Compound	Symmetry	System	Theory	Calculated band-gap energy [eV]	lab value
ScBiSb₂Te₆	#6	-	hybrid DFT (HSE06)	0.8	-
TiGeO₄	#65	(010) surface, d_slab = 6.4 Å	PBE0	4.2	-
WSSe	P-3m1	sheet, 4 layers	WC	0.8	WSSe (P3m1): optical gap = 1.89 eV (film, 1 layer, 4 K, reflectance contrast and photoluminescence)
Si4H	-	sheet, with Cl for the outermost H	HSE06@PBE	1.5	-